Computed values

Compound  Space group  Case  Functional  Remark  Result  observed
strontium titanium oxide (SrTiO3)  P4mm  -  DFT-LDA  without LO-TO splitting  maximum zone-center phonon frequency (no LO-TO splitting) 560 1/cm  SrTiO3 (cubic perovskite, Pm-3m): highest zone-centre phonon = 546.1 cm⁻¹ (single crystal, 300 K, FTIR reflectivity)
HfNiGeSi  Pmn2_1  -1.2% equibiaxial strain in (010)  DFT (PBEsol)  -  calculated band gap Eg 0.0 eV  -
PbRhPAs  P3m1  -  WC  -  volume 23 Å³/atom  -
Sn2Ge2SSe3  Pm  +3% biaxial strain in the (001) plane  optB88-vdW  -  calculated band gap Eg 1.0 eV  -
HfSi3C4  P3m1  -  MACE-MPA-0 (machine-learned potential)  without LO-TO splitting  maximum zone-center phonon frequency (no LO-TO splitting) 779 1/cm  -
CdZnSSe  P3m1  lattice fixed to that of HgZnSSe  DFT (PBEsol)  without LO-TO splitting  maximum zone-center phonon frequency (no LO-TO splitting) 292 1/cm  -
Bi6TeSe5  P3m1  +1% equibiaxial strain in (0001)  PBE+D3(BJ)  -  calculated band gap Eg 0.0 eV  -
HfZrW2O8  C222  -  DFT (PBEsol)  -  ΔEf -2.6 eV per atom  -
sodium stannite (Na2SnO2)  P2_12_12_1  -  r2SCAN meta-GGA  doubtful: it includes the strain energy of another functional's geometry  ΔEf -1.6 eV per atom  -
K4ZnP2  R-3m  -  DFT (PBEsol)  doubtful  static dielectric constant 9  -
Al2NP  P3m1  +1.5% equibiaxial strain in (0001)  DFT (PBEsol)  -  E(ε) − E(0) 4.553 meV/atom; mean in-plane stress (negative in compression) 3.266 GPa  -
MoTe2  -  sheet  DFT (PBEsol)  -  lattice parameter along the a axis 3.490 angstrom; mean NN distance 2.706 angstrom; distance between the outermost atomic planes 3.611 angstrom; minimum distance from Mo to its nearest neighbors 2.706 angstrom; maximum first-shell bond length around molybdenum 2.706 angstrom  -
SnGe5N8  Pm  -  PET-OMAD-S (machine-learned potential)  -  ΔEf -0.1 eV per atom  -
CdNaO2  P4/mmm  -  DFT-LDA  -  mean density of states in a window of roughly ±0.2 eV centred on EF 0.968 states/eV per atom; average electron speed at the Fermi level 2.008 10⁵ m/s  -
Sc5InN6  P2/m  +0.8% biaxial strain in the (001) plane  r2SCAN meta-GGA  -  calculated band gap Eg 0.9 eV  -
TiPtAl2  Fm-3m  pressure: 4.5 GPa  DFT (PBEsol)  -  calculated band gap Eg 0.0 eV  -